First-principles data

formula	symmetry	case	theory	remark	result	expt.
Ba1 Ca1 K1 Nb1 O5	P4/nmm	-	r²SCAN	-	magnetization M 0.0 μ_B/atom	-
Ta3 Ti4 V1	Im-3m	-	r²SCAN	-	maximum local magnetic moment 2.02 μ_B; saturation magnetization 0.00 T; magnitude of the spin polarization at the Fermi level 0.0 %; ferromagnetic stabilization energy relative to the lowest competing magnetic order -35 meV per magnetic atom	-
Al1 Li1 O4 Si1	Imma	-	r²SCAN	-	V/N 9 Å³/atom	Al1 Li1 O4 Si1 (Pna21): volume 11.54 Å³/atom (diffraction)
Cd1 Na2 Pb1	P63/mmc	-	r²SCAN	-	calculated density 5.30 g cm⁻³; cohesive energy of the solid 1.75 eV atom⁻¹; DOS at E_F 0.06 per eV per atom	-
Bi1 F6 Tb1	Fm-3m	-	r²SCAN	-	calculated density 4.52 g cm⁻³; decomposition energy ΔE_d (compound minus competing phases) 131 meV per atom	-
Cl1 Li2 Mn1 Se2	P-3m1	-	r²SCAN	the magnetic order is undecided	maximum local magnetic moment 3.97 μ_B; saturation magnetization 0.42 T; magnitude of the spin polarization at the Fermi level 100 %; ferromagnetic stabilization energy relative to the lowest competing magnetic order 0.0 meV per magnetic atom	-
wurtz-stannite Cu2FeSiS4	-	-	r²SCAN	-	calculated smallest direct band-gap energy E_g,dir 0.91 eV	-
K2NaN	Fm-3m	-	HSE	-	calculated smallest direct band-gap energy E_g,dir 0.53 eV	-
H3 Mg1 Ni2	Cmce	-	r²SCAN	-	magnetization M 0.0 μ_B/atom	-
Br10 Cs4 I2 Sn3	Cm	no spin	r²SCAN+rVV10	-	calculated density 4.46 g cm⁻³; cohesive energy of the solid 2.98 eV atom⁻¹	-
FeB-type lanthanum monosilicide	Pnma	-	r²SCAN	-	V/N 26 Å³/atom	volume 25.16 Å³/atom (diffraction)
MgIn2Te4	I-4	-	r²SCANh	-	magnetization M 0.0 μ_B/atom	-
As1 Be1 O6 V1	Fdd2	-	r²SCAN	-	calculated density 2.81 g cm⁻³; decomposition energy ΔE_d (compound minus competing phases) 24 meV per atom; cohesive energy of the solid 5.26 eV atom⁻¹	-
Ba1 Cr1 Cu1 S3	Cmcm	-	r²SCAN	-	bulk elastic modulus 69 GPa	-
Fe3 O5 Rb1	P-1	-	r²SCAN	-	calculated density 4.96 g cm⁻³; decomposition energy ΔE_d (compound minus competing phases) 109 meV per atom; cohesive energy of the solid 4.84 eV atom⁻¹	-
Co1 F5 Tl2	P4/mmm	-	r²SCAN+U	-	maximum local magnetic moment 3.11 μ_B; saturation magnetization 0.00 T; ferromagnetic stabilization energy relative to the lowest competing magnetic order -64 meV per magnetic atom	-
Be3 Cu1 Eu2 Ge4	P-4m2	-	r²SCAN	-	shear modulus of elasticity 56.8 GPa; Young's modulus E 139 GPa	-
ScHCl2	P63/mmc	gap: HSE06, wavelength: 589, thickness: 500	r²SCAN+rVV10 with independent particles and HSE06's gap, where absorption reaches 1 per μm	by direct transitions alone, 0.03 eV above the indirect gap	absorption onset (α = 1 μm⁻¹) 4.19 eV	-
TmCoO3 (thulium cobaltite)	Pnma	-	GGA-PBE	4f levels left out	calculated energy band gap 0.5 eV	-
Heusler ScNi2Sn	Fm-3m	-	GGA-PBE	-	calculated density 7.58 g cm⁻³; decomposition energy ΔE_d (compound minus competing phases) -26 meV per atom; cohesive energy of the solid 4.75 eV atom⁻¹; DOS at E_F 0.64 per eV per atom	-
Br3 Rb1 V1	P63/mmc	-	r²SCAN+U	-	maximum local magnetic moment 2.55 μ_B; saturation magnetization 0.00 T; ferromagnetic stabilization energy relative to the lowest competing magnetic order -82 meV per magnetic atom	ordered moment 1.53 μB (for V, neutron diffraction)
Ga2 In1 Lu1 O6	P-3m1	-	HSE	-	calculated smallest direct band-gap energy E_g,dir 3.83 eV; calculated density 7.45 g cm⁻³	-
Ta2Co2NiSi	Cmcm	-	r²SCAN	-	V/N 13 Å³/atom	-
MgCN2 (magnesium carbodiimide)	P63/mmc	-	r²SCAN	-	calculated density 2.46 g cm⁻³; decomposition energy ΔE_d (compound minus competing phases) -316 meV per atom; cohesive energy of the solid 5.48 eV atom⁻¹	-